We ran r²SCAN on WSiC2 (Cm, monoclinic) and found that its V/N is 12 Å3/atom. We ran PET-OMAD-S+D3(BJ) (machine-learned potential) on ordered AlSe0.5S0.5 (P-6m2, hexagonal) (ε_biax = -0.75% in the (0001) plane) and found that its V/N is 22 Å3/atom. We ran PET-OMat-S (machine-learned potential) on Ce2Ru3Pt3B4 (P6/mmm, hexagonal) and found that its V/N is 14 Å3/atom. When ordered YIn0.5Ga0.5O3 (P-6m2, hexagonal) is calculated with GGA-PBEsol, the V/N is 13 Å3/atom. We ran LDA on MoTiSe3Te (P2_1/m, monoclinic) and found that its V/N is 21 Å3/atom. When CSi9 (Cm, monoclinic) (-1.2% axial strain in the [001] direction) is calculated with SevenNet-0 (machine-learned potential), the V/N is 18 Å3/atom. We ran PW91 on α-AuTi3 (Pm-3m) and found that its V/N is 17 Å3/atom. As measured, it has a volume of 17.83 Å³/atom (diffraction). When Ge2Ga2Te5 (P-3m1) is calculated with LDA, the V/N is 26 Å3/atom. We ran PBE+U on Gd2AgGa2Al5 (P4mm, tetragonal) and found that its V/N is 20 Å3/atom. We ran rev-vdW-DF2 on sodium metathioborate (Pmc2_1, orthorhombic) and found that its V/N is 21 Å3/atom. Experimentally, NaBS2 (R-3c) has a volume of 20.65 Å³/atom (diffraction). We ran GGA-PBEsol on In3Ga2AlN6 (P3m1, trigonal) (-0.5% axial strain in the [0001] direction) and found that its V/N is 13 Å3/atom. When Mo3ReS8 (P-6m2) is calculated with r2SCAN+D3(BJ)-ATM, the V/N is 18 Å3/atom. We ran GGA-PBE on Fe4Pd2PtNi (C2/m) and found that its V/N is 13 Å3/atom. When TaWCrC (P-6m2, hexagonal) is calculated with GGA-PBE, the V/N is 13 Å3/atom. When Ge2SSe (R-3m) is calculated with r²SCAN, the V/N is 21 Å3/atom. We ran MACE-MPA-0 (machine-learned potential) on SnWO5 (Pmc2_1, orthorhombic) (-2% axial strain in the [001] direction) and found that its V/N is 17 Å3/atom. When Ru4CoNiAl6 (Cmmm) (+1% biaxial strain in the (001) plane) is calculated with MACE-MPA-0 (machine-learned potential), the V/N is 13 Å3/atom. We ran r²SCAN on IrNiGe (P63/mmc) and found that its V/N is 13 Å3/atom. We ran WC on C15 HfV2 (Fd-3m, cubic) and found that its V/N is 16 Å3/atom. In the lab, it shows a volume of 16.97 Å³/atom (diffraction). When ordered Ge0.5Si0.5O2 (I-4, tetragonal) (-3% axial strain in the [100] direction) is calculated with GGA-PBE, the V/N is 16 Å3/atom. We ran GGA-PBEsol on AuAg7InBi (Pm) and found that its V/N is 19 Å3/atom. When In2AlAsSb2 (Imm2, orthorhombic) (ε_biax = -1.5% in the (001) plane) is calculated with LDA, the V/N is 29 Å3/atom. When Ta2VCN2 (Amm2, orthorhombic) is calculated with LDA, the V/N is 11 Å3/atom. When AlCu (P6_3/mmc, hexagonal) is calculated with rVV10, the V/N is 16 Å3/atom. As measured, AlCu (C2/m) has a volume of 14.03 Å³/atom (diffraction).